C15H10O2 (P-1): theory against experiment

Volume
- calculated, r2SCAN+D3(BJ): 9.22 Å³/atom
- calculated, PET-OMAD-S+D3(BJ) (machine-learned potential): 8.954 Å³/atom
- calculated, HSE06+D3: 9.528 Å³/atom
- calculated, BEEF-vdW: 10.51 Å³/atom
- calculated, DFT (LDA): 8.595 Å³/atom
- calculated, r2SCAN+rVV10: 9.33 Å³/atom
- calculated, PET-OMat-S+D3(BJ) (machine-learned potential): 9.058 Å³/atom
- calculated, r2SCAN+D3(BJ)-ATM: 9.351 Å³/atom
- calculated, optB86b-vdW: 9.153 Å³/atom
- calculated, HSE06+D3(BJ): 9.386 Å³/atom
- calculated, rVV10: 9.27 Å³/atom
- lab: 9.78 Å³/atom (296 K, diffraction)